- MnGeO2Br (#11): r2SCAN+U+rVV10 shifted to the HSE06 gap refractive index at long wavelengths 2.41, electronic permittivity 5.82, refractive index at 589 nm 2.01, birefringence at long wavelengths 0.701, birefringence at 589 nm 1.503, onset of direct absorption at 1 per μm 1.71 eV
- lanthanum tantalate (#15): r2SCAN shifted to the HSE06 gap refractive index at long wavelengths 2.03, electronic permittivity 4.14, refractive index at 589 nm 2.07, birefringence at long wavelengths 0.071, birefringence at 589 nm 0.077, Abbe number 41; vs expt.: LaTaO4 (monoclinic P21/c): electronic permittivity = 4.63 (ceramic, 300 K, infrared reflectivity fit)
- CsRb3K4Br8 (R-3m): r2SCAN+rVV10 shifted to the HSE06 gap refractive index at long wavelengths 1.61, electronic permittivity 2.59, refractive index at 589 nm 1.63, birefringence at long wavelengths 0.002, birefringence at 589 nm 0.002, Abbe number 38
- ordered RbI0.5Br0.25Cl0.25 (#10): r2SCAN+rVV10 shifted to the HSE06 gap refractive index at long wavelengths 1.65, electronic permittivity 2.72, refractive index at 589 nm 1.68, birefringence at long wavelengths 0.005, birefringence at 589 nm 0.006, Abbe number 32
- C28H28Br2Cd2N4O10 (#2): r2SCAN+rVV10 shifted to the HSE06 gap refractive index at long wavelengths 1.71, electronic permittivity 2.92, refractive index at 589 nm 1.75, birefringence at long wavelengths 0.317, birefringence at 589 nm 0.350, Abbe number 27
- Ca2AuSb (#225): r2SCAN+rVV10 shifted to the HSE06 gap refractive index at long wavelengths 6.11, electronic permittivity 37.3, refractive index at 589 nm 3.11, onset of direct absorption at 1 per μm 0.36 eV, calculated onset above band gap 0.00 eV, onset of direct absorption at 10 per μm 0.65 eV
- Ag2MnPuO6 (R-3): r2SCAN shifted to the HSE06 gap refractive index at long wavelengths 3.35, electronic permittivity 11.2, refractive index at 589 nm 2.99, birefringence at long wavelengths 0.247, birefringence at 589 nm 0.587, onset of direct absorption at 1 per μm 1.16 eV
- potassium hexaiodorhenate (#14): r2SCAN+rVV10 shifted to the HSE06 gap refractive index at long wavelengths 2.23, electronic permittivity 4.98, refractive index at 589 nm 2.52, birefringence at long wavelengths 0.013, birefringence at 589 nm 0.024, onset of direct absorption at 1 per μm 2.41 eV
- MoCr2Si6 (#21): r2SCAN shifted to the HSE06 gap refractive index at long wavelengths 4.67, electronic permittivity 21.8, refractive index at 589 nm 6.45, birefringence at long wavelengths 0.278, birefringence at 589 nm 1.986, onset of direct absorption at 1 per μm 1.54 eV
- Ba2NpO3N (Immm): r2SCAN shifted to the HSE06 gap refractive index at long wavelengths 2.13, electronic permittivity 4.52, refractive index at 589 nm 2.19, birefringence at long wavelengths 0.274, birefringence at 589 nm 0.308, Abbe number 23
- KC3O3 (Fddd): r2SCAN shifted to the HSE06 gap refractive index at long wavelengths 2.21, electronic permittivity 4.90, refractive index at 589 nm 3.15, birefringence at long wavelengths 1.035, birefringence at 589 nm 3.024, onset of direct absorption at 1 per μm 1.88 eV
- C12H13CuNO3 (#2): r2SCAN+rVV10 shifted to the HSE06 gap refractive index at long wavelengths 1.79, electronic permittivity 3.21, refractive index at 589 nm 1.86, birefringence at long wavelengths 0.406, birefringence at 589 nm 0.511, Abbe number 13